DFT results

Mo (Im-3m), -2.25% biaxial strain in the (111) plane
functional: TPSS
DOS within ~0.2 eV of EF: 0.599 states/eV per atom
average band velocity magnitude at EF: 8.145 10⁵ m/s

ThCr2Ge2 (I4/mmm)
functional: optB86b-vdW
DOS within ~0.2 eV of EF: 0.712 states/eV per atom
maximum local spin moment: 2.462 μ_B

Ti2TaC (P6_3/mmc), at 20 GPa
functional: r2SCAN
DOS within ~0.2 eV of EF: 0.770 states/eV per atom

TiTa7 (P4/mmm), +2% uniaxial strain along [001], other dimensions held
functional: MS-PBEl
DOS within ~0.2 eV of EF: 1.569 states/eV per atom

TaPd (Pm-3m)
functional: vdW-DF3-opt1
DOS within ~0.2 eV of EF: 1.272 states/eV per atom
average band velocity magnitude at EF: 4.023 10⁵ m/s
energy per atom referenced to the P4/nmm structure: 348.1 meV per atom

HfPdCoGa (F-43m)
functional: HSE06
DOS within ~0.2 eV of EF: 0.185 states/eV per atom
degree of spin polarisation around EF: 51.97 %
modulus of rigidity (Hill average): 62.64 GPa
isotropic Young's modulus in the Voigt–Reuss–Hill (VRH) scheme: 165.7 GPa
elastic stiffness c11: 200.1 GPa
elastic stiffness c12: 133.6 GPa

TaSnS2Se2 (P-3m1)
functional: r2SCAN+rVV10
DOS within ~0.2 eV of EF: 0.349 states/eV per atom

L12 HfPt3
functional: r2SCAN
DOS within ~0.2 eV of EF: 0.058 states/eV per atom
modulus of rigidity (Hill average): 121.9 GPa
isotropic Young's modulus in the Voigt–Reuss–Hill (VRH) scheme: 315.6 GPa
elastic stiffness c11: 388.3 GPa
elastic stiffness c12: 189.1 GPa
elastic stiffness c44: 139.6 GPa

Sr2Mg2AgAu3Zn2 (C2)
functional: r2SCAN
DOS within ~0.2 eV of EF: 0.427 states/eV per atom

PuSn3 (Pm-3m)
functional: PBEsol
remark: not the ground state
DOS within ~0.2 eV of EF: 1.856 states/eV per atom
average band velocity magnitude at EF: 1.751 10⁵ m/s
degree of spin polarisation around EF: 73.24 %
modulus of rigidity (Hill average): 38.69 GPa
isotropic Young's modulus in the Voigt–Reuss–Hill (VRH) scheme: 98.10 GPa
elastic stiffness c11: 109.4 GPa

MoSiO2 (P3m1), at 2 GPa
functional: optB88-vdW
DOS within ~0.2 eV of EF: 0.309 states/eV per atom
average band velocity magnitude at EF: 5.658 10⁵ m/s

double perovskite Ba2FeMoO6 (Fm-3m)
functional: LDA (VWN)
DOS within ~0.2 eV of EF: 0.195 states/eV per atom
degree of spin polarisation around EF: -99.97 %
maximum local spin moment: 3.643 μ_B
experiment: ordered moment = 4.1 μB (for Fe, 10 K, neutron powder diffraction)

Fe5Ga2Si (I4/mmm), +1.5% biaxial strain in the (001) plane
functional: PBEsol
DOS within ~0.2 eV of EF: 0.762 states/eV per atom
degree of spin polarisation around EF: 47.55 %
maximum local spin moment: 2.149 μ_B
magnetocrystalline anisotropy energy E_MCA (positive favors an easy axis): 0.045 meV per atom
magnetocrystalline anisotropy energy density (positive for an easy axis): 0.655 MJ/m³
orbital moment m_orb of the most strongly magnetic element: 0.001 μ_B

PtNiCu3Al5 (P4mm)
functional: HSE06
DOS within ~0.2 eV of EF: 0.187 states/eV per atom

Au5Zn4Sn (P4/mmm)
functional: vdW-DF-cx
remark: doubtful
DOS within ~0.2 eV of EF: 0.271 states/eV per atom

HfZr2STe5 (Cm), +0.5% biaxial strain in the (001) plane
functional: vdW-DF3-opt1
DOS within ~0.2 eV of EF: 0.237 states/eV per atom

Fe7Ga (I4/mmm)
functional: BLYP
DOS within ~0.2 eV of EF: 1.095 states/eV per atom
degree of spin polarisation around EF: -1.07 %
maximum local spin moment: 2.263 μ_B

Hf3InC (Cmcm)
functional: HSE06
DOS within ~0.2 eV of EF: 0.411 states/eV per atom

CoPtGeSi (Pmc21), +5.4% shear strain between [001] and [100]
functional: LDA
DOS within ~0.2 eV of EF: 0.241 states/eV per atom
strain energy per atom: 14.28 meV per atom
stress in shear: 6.294 GPa

Co2Pt3 (C2/m), on the lattice of Co2Ni3
functional: PBEsol
DOS within ~0.2 eV of EF: 1.177 states/eV per atom
degree of spin polarisation around EF: 2.94 %
maximum local spin moment: 1.144 μ_B

PuCoC2 (Amm2), +1.5% biaxial strain in the (001) plane
functional: PBEsol
DOS within ~0.2 eV of EF: 1.796 states/eV per atom
average band velocity magnitude at EF: 0.801 10⁵ m/s
degree of spin polarisation around EF: 86.86 %
maximum local spin moment: 4.365 μ_B
strain energy per atom: 4.235 meV per atom
average in-plane stress (σxx + σyy)/2 (tensile > 0): 3.796 GPa

GaCoF6 (R-3)
functional: r2SCAN+rVV10
remark: doubtful: the run may have ended in a false, metastable or unconverged electronic or spin state
DOS within ~0.2 eV of EF: 0.646 states/eV per atom
degree of spin polarisation around EF: -100 %

Mn6NO (R-3)
functional: r2SCAN+rVV10
remark: not the ground state; doubtful
DOS within ~0.2 eV of EF: 1.419 states/eV per atom

Pd2Si3 (P6_3/mmc), on the lattice of Pd2Ge3
functional: PBEsol
DOS within ~0.2 eV of EF: 0.329 states/eV per atom